Formula, Symmetry, Functional, Compression modulus [GPa], experimental value
diaspore (AlO₂H), "Pnma, no. 62", HSE06+D3, 168, bulk modulus 145.3 GPa (ultrasonics by Haussühl)
PbMg₂, "Fm3̄m, no. 225", PBE+D3, 40, bulk modulus 38.6 GPa (Voigt average from measured stiffnesses)
CeNiC2, Amm2, r2SCAN, 140, -
alpha-Ti, P63/mmc, AM05, 118, bulk modulus 107.7 GPa (293 K)
bixbyite In2O3, Ia-3, revPBE+D3, 147, bulk modulus 194.24 GPa (cubic)
CuCa₂O₃, "Immm, no. 71", "r2SCAN, Reuss's bound, as under hydrostatic pressure", 120, -
B2 MgY, -, PBE, 41, bulk modulus 42 GPa (Voigt average from measured stiffnesses)
dioptase (CuSiO₃·H₂O), -, vdW-DF3-opt2, 92, -
rock-salt RbBr, "Fm3̄m, no. 225", vdW-DF3-opt2, 15, "bulk modulus 13 GPa (rocksalt, 293 K)"
zhangpeishanite (BaClF), -, BLYP, 38, bulk modulus 62 GPa
Mg₁₀Si₃O₁₈H₄, "Pnn2, no. 34", BEEF-vdW, 134, "Mg10Si3O18H4 (superhydrous phase B, Pnnm): bulk modulus 142.6 GPa (300 K, pressure derivative 5.8, quartz pressure standard, diamond anvil cell compression)"
gray As, R-3m, "r2SCAN+D3, Reuss's bound, as under hydrostatic pressure", 29, bulk modulus 63.1 GPa (298 K)
rock-salt LiCl, Fm-3m, B3LYP, 32, bulk modulus 31.8 GPa (adiabatic)
rutile CoF₂, -, RPBE, 85, bulk modulus 102 GPa
PdH, Fm-3m, MS2, 199, "bulk modulus 130 GPa (298 K, DAC XRD compression)"
corundum-type Ti2O3, R-3c, AM05, 228, "bulk modulus 206 GPa (powder, synchrotron X-ray diffraction in a diamond anvil cell)"
monoclinic NdPO₄, -, PBEsol, 124, bulk modulus 127 GPa (polycrystal)
Ni, -, PBE+D3, 219, bulk modulus 186 GPa (fcc)
CsCl-type NH₄Cl, "P4̄3m, no. 215", revPBE, 17, "NH4Cl (solid, Pm-3m): bulk modulus 17.8 GPa (298 K, adiabatic)"
B1 TaC, -, OFR2, 337, bulk modulus 344 GPa (room-temperature experiment of Brown et al. 1966)
ZnBi₂B₂O₇, "Pba2, no. 32", PBE+D3, 101, -
Cs2AgBiCl6 double perovskite, Fm-3m, PBE+D3, 27, -
dwornikite (NiSO₄·H₂O), -, "r2SCAN, Reuss's bound, as under hydrostatic pressure", 65, "bulk modulus 63.4 GPa (single crystal, single-crystal XRD in a diamond-anvil cell to 2.3 GPa)"
pyrite FeS₂, "Pa3̄, no. 205", BLYP, 125, "bulk modulus 143 GPa (pyrite, 298 K, DAC XRD compression)"